According to DFT-r2SCAN, Ti2AgAl3 (P63/mmc) has a formation energy of -0.3 eV per atom.
According to DFT-r2SCAN, RhPt$_{5}$ (P4/mmm) (+4.5% biaxial strain in (001), no Poisson relaxation) (remark: doubtful) has a strain energy E$_{s}$ of 95.91 meV per atom.
According to LDA+U, Ca$_{2}$MgS$_{3}$ (P-3m1) has an effective mass of electrons of 0.43 m₀.
According to EV93, LaAsO$_{4}$ (lanthanum arsenate) (I4$_{1}$/amd) has a theoretical minimum direct band gap of 4.622 eV.
At the mTASK level, La$_{2}$LuScGa$_{4}$ (P4/mmm) shows a near-Fermi-level density of states (DOS, window half-width ≈ 0.2 eV) of 0.470 states/eV per atom.
According to DFT-r2SCAN, Ta$_{3}$Ti$_{3}$WIr$_{5}$ (Cmm2) (at 10 gigapascals) has a near-Fermi-level density of states (DOS, window half-width ≈ 0.4 eV) of 0.580 states/eV per atom.
According to MS0, CdV2S6 (C2/m) (on the lattice of MnV2S6) (remark: doubtful) has a near-Fermi-level density of states (DOS, window half-width ≈ 0.2 eV) of 0.340 states/eV per atom.
According to DFT-PBEsol, Au3Si (Pm-3m) has a near-Fermi-level density of states (DOS, window half-width ≈ 0.2 eV) of 0.364 states/eV per atom, a ⟨v$_{F}$⟩ of 7.906 10⁵ m/s, a G$_{VRH}$ of 7.74 GPa, an aggregate Young's modulus Y (VRH) of 22.84 GPa, an elastic tensor component C$_{11}$ of 162.7 GPa and an elastic tensor component C$_{12}$ of 141.8 GPa.
According to DFT (LDA), cinnabar (mercury sulfide) (P3$_{2}$21) (-1.5% isotropic strain within the (11-20) plane) has a V/N of 21 Å³ per atom. Experiment gives unstrained HgS (P3221) a volume of 23.55 Å³/atom (diffraction).
At the HSE06+D3 level, montroydite (mercuric oxide) (-2.4% isotropic strain within the (010) plane) shows an a of 6.492 Å, a unit cell dimension b of 5.860 Å, a c-axis length of 3.537 Å, a crystallographic density D$_{x}$ of 10.69 g/cc, an average nearest-neighbor distance of 2.026 Å and a distance from mercury to the closest atom in its first coordination shell of 2.026 Å. Measurements on HgO (Pnma) find a = 6.612, b = 5.52, c = 3.521 Å (on the paper's own axes). Measurements on unstrained HgO (Pnma) find a density of 11.14 g/cm³ (298 K).
At the DFT (LDA) level, TiCrIrZn (F-43m) (noncollinear tetrahedral spin configuration) shows a theoretical energy band gap of 0.0 eV.
According to DFT-r2SCAN, vacancy-ordered double perovskite cesium tellurium bromide (Fm-3m) has a V/N of 38 Å³ per atom. Experiment gives it a volume of 35.71 Å³/atom (diffraction).